{"compound": "La₃AlCl₃", "space_group": "Pm-3m, No. 221", "method": "r2SCAN+rVV10", "calculated band-gap energy [eV]": 0.0}
{"compound": "double perovskite Ba₂YNbO₆", "measured": "band gap 3.8 eV (powder, diffuse reflectance)", "method": "r²SCAN", "calculated band-gap energy [eV]": 3.5}
{"compound": "Cs₁₀NbAsS₈Cl₄", "space_group": "Imm2, No. 44", "method": "HSEsol", "calculated band-gap energy [eV]": 3.5}
{"compound": "ZnSnN₂", "space_group": "P3m1, No. 156", "method": "HSE06+D3", "calculated band-gap energy [eV]": 2.0}